DFT results

We ran HSE06 on a-type KCuF3 in I4/mcm and found that its calculated band gap is 4.57 eV.

When alpha-GeSe in Pnma is calculated with HSEsol, the volume is 22.5 Å³/atom. When it is measured, the volume is 22.57 Å³/atom (diffraction).

When CsGaP in P42/mcm is calculated with HSEsol, the formation energy is -0.30 eV/atom.

We ran r2SCAN on V4MoC4 in I4/m and found that its calculated band gap is 0.00 eV.